Calculations on triclinic LiHFeAsO5 [P-1] with BEEF-vdW (remark: not the ground state) yield a calculated width of the largest electronic gap close to E_F of 0.341 eV and a calculated occupied-unoccupied gap of 0.341 eV. Calculations on a neutral nickel vacancy defect (Vac_Ni) (site 1 of 2) in hexagonal HfTaNi6 [P-6m2] (24-atom cell, from the pure elements) with PBEsol yield an E_form of 1.91 eV. Calculations on Bi substituting for Hg in Mg2CdHgTe4 [P3m1] (1 in 4) with WC (remark: doubtful: the moment doesn't fit the electron count, so bands are partly filled on this k-mesh) yield a calculated width of the largest electronic gap close to E_F of 0.631 eV and a calculated occupied-unoccupied gap of 0.000 eV. Calculations on BiSb5SeTe8 [Cm] with PET-MAD-S 1.6+D3(BJ) (machine-learned potential) yield a Hill shear modulus of 15.81 GPa, a VRH Young's modulus of 39.57 GPa and a Hill-averaged Poisson ratio of 0.252. Calculations on Ga substituting for Zn in Mg2ZnSb2 [P3m1] (1 in 9) with r2SCAN yield a substitutional energy of 0.44 eV. Calculations on a (101) slab of tetragonal BaIr2B2 [I4/mmm] (3.7 Å film) with r2SCAN yield an average nearest-neighbor distance ⟨d_NN⟩ of 2.277 Å, a film thickness measured between the outermost atomic centers of 2.337 Å and a shortest nearest-neighbor distance of 2.031 Å. Experimentally, undoped Th3As4 (I-43d) has a band gap of 0.43 eV (experimental value quoted from the Gmelin handbook). With HSE06, we obtain for Bi substituting for As in Th3As4 [I-43d] (12.5% Bi) a calculated width of the largest electronic gap close to E_F of 0.416 eV and a calculated occupied-unoccupied gap of 0.416 eV. With PBEsol, we obtain for tetragonal K4InBr4Cl [I4/m] a formation enthalpy of -1.64 eV/atom. With r2SCAN+SOC, we obtain for a (100) slab of tetragonal LaRhPdGa2 [P4/nmm] (4.3 Å film) a DOS near E_F (about ±0.2 eV) of 0.411 states/eV per atom. Calculations on TiNb3C2P2 [P3m1] with PBEsol yield a DOS near E_F (about ±0.4 eV) of 0.279 states/eV per atom. Calculations on a (11-20) slab of rhombohedral NbV2C2 [R-3m] (10.5 Å film) with PBEsol yield a work function Φ of 3.74 eV. Calculations on antimony incorporated on the sulfur sublattice (Sb_S) in monoclinic Mg6SSe5 [C2/m] (1 in 4) with LDA (remark: doubtful) yield a total magnetic moment per cell of 0.305 μB and a maximum local spin moment of 0.060 μB. Calculations on monoclinic MgHgZn2S4 [Cm] with SevenNet-l3i5 (machine-learned potential) yield a formation enthalpy of -0.77 eV/atom. Calculations on the (110) surface of Co5Ga4Al [P4/mmm] (8.0 Å film) with HSEsol yield a DOS near E_F (about ±0.2 eV) of 0.384 states/eV per atom. With r2SCAN, we obtain for a neutral arsenic vacancy defect (Vac_As) in tetragonal AuGeAs2 [I-42d] (32-atom cell) a DOS near E_F (about ±0.4 eV) of 0.413 states/eV per atom. With HSE06, we obtain for a (110) slab of tetragonal RhAg8 [I4/mmm] (12.0 Å film) a work function Φ of 4.12 eV.